compound; symmetry; case; functional; remark; result; experimental value
SrSnF2I2; -; 2D form, fixed CaSnF2I2 cell; HSE; -; calculated direct gap E_g,dir 3.796 eV; -
GeSb2S4; I-4m2; -; GGA-PBE; -; "volumetric mass density 4.493 g/cm³; average nearest-neighbor distance 2.722 angstrom; unit-cell edge length a 5.493 angstrom; length of lattice vector c 10.89 angstrom; mean radius of the first coordination shell around the sulfur site 2.739 angstrom"; -
InGaAsSb; P3m1; -; GGA-PBE; -; DOS near E_F (about ±0.2 eV) 0.120 states/eV per atom; -
AuSn; P63/mmc; fixed PtSn cell; PW91; without LO-TO splitting; highest optical phonon frequency at Γ 198 1/cm; -
Fe5Co6Pt2Ni; P4mm; -1.5% axial strain in the [110] direction; EAM (force field); -; volume 11.4 Å³/atom; -
BaPbZr2O6; P4/mmm; -4.5% axial strain in the [110] direction; PBE0@PBE; -; calculated band gap 5.37 eV; -
PrAlGe; I41md; -; GGA-PBE; -; "DOS near E_F (about ±0.2 eV) 4.082 states/eV per atom; spin polarization ratio near the Fermi energy 91.63 %; largest single-site spin moment (m_max) 2.041 μB"; ordered moment = 2.29 μB (for Pr, at 1.6 K, by neutron diffraction, on a powder)
CaWO4; I41/a; -; HSE06@PBE; -; calculated band gap 5.95 eV; -
PbSb2O6; R-3m; under 1.5 GPa; GGA-PBE; doubtful; hole effective mass (harmonic mean over directions) 8.677 m_e; -
antifluorite Na2O; -; -2.4% axial strain in the [111] direction; GGA-PBE; without LO-TO splitting; highest optical phonon frequency at Γ 299 1/cm; -
ZrSe2; P-3m1; +1% axial strain in the [1-100] direction; DFT-LDA; -; "energy relative to the unstrained structure 0.826 meV atom⁻¹; uniaxial normal stress (compression negative) 1.105 GPa"; -
GeSiO4; Cmmm; fixed SnSiO4 cell; GGA-PBEsol; doubtful; static ε_r 25.1; -
Ge2Bi2Te5; R3m; -0.5% axial strain in the [1-100] direction; DFT-LDA; -; "energy relative to the unstrained structure 0.149 meV atom⁻¹; uniaxial normal stress (compression negative) -0.304 GPa"; -
Ba3Al2Pb2; Immm; -; GGA-PBEsol; -; DOS near E_F (about ±0.2 eV) 0.386 states/eV per atom; -
In5P3As2; Cm; -1.5% uniaxial deformation along [001], cell otherwise fixed; r²SCAN; -; "average nearest-neighbor distance 2.559 angstrom; minimum first-shell coordination distance d_min of As 2.614 angstrom; d_max from As to its first coordination shell 2.623 angstrom"; -
Sr2CrZn4Ge; Cmcm; -; GGA-PBE; -; volume 22.2 Å³/atom; -
Pd4GeSi3; Pm; -; GGA-PBE; -; volume 15.5 Å³/atom; -
Mg3Hg3Se2Te4; P3m1; -; PET-MAD-S 1.6 (machine-learned potential); without LO-TO splitting; highest optical phonon frequency at Γ 293 1/cm; -
Mg3MnZn2O6; P3m1; -; MACE-MPA-0 (machine-learned potential); "not the ground state; without LO-TO splitting"; highest optical phonon frequency at Γ 548 1/cm; -
HfSnO4; Cmmm; +1% uniaxial strain along [001], other dimensions held; GGA-PBE; -; "average nearest-neighbor distance 2.100 angstrom; minimum first-shell coordination distance d_min of Hf 2.096 angstrom; d_max from Hf to its first coordination shell 2.104 angstrom"; -
HfSiC2; P3m1; -; GGA-PBE; -; volume 13.3 Å³/atom; -
MgO; F-43m; -; rVV10; -; calculated band gap 3.43 eV; MgO (Fm-3m): band gap = 7.8 eV (direct)
wurtzite GaAs; P63mc; -; PBE+D4; without LO-TO splitting; highest optical phonon frequency at Γ 267 1/cm; GaAs (P63mc): highest zone-centre phonon = 267 cm⁻¹ (nanostructure, Raman scattering at room temperature)
GeZrO4; P21/m; -; SevenNet-l3i5 (machine-learned potential); -; volume 12.0 Å³/atom; GeZrO4 (I41/a): volume = 10.41 Å³/atom (diffraction)